KNdS2 (R-3m): calculated and measured properties

Lattice constant c. Calculations give 21.66 Å with PBEsol. Measurements give 21.9 Å (single crystal, single-crystal X-ray diffraction) and 21.83 Å (α-NaFeO2 type, X-ray diffraction).

Lattice constant a. Calculations give 4.12 Å with PBEsol. In the lab it is 4.163 Å (single crystal, single-crystal X-ray diffraction) and 4.16 Å (NaFeO2 type).

Volume. Calculations give 28.29 Å³/atom with CHGNet 0.3.0 (machine-learned potential), 27.06 Å³/atom with HSEsol, 27.43 Å³/atom with r²SCAN+rVV10, 26.53 Å³/atom with PBEsol and 27.72 Å³/atom with r2SCAN. In the lab it is 27.39 Å³/atom (301 K, diffraction).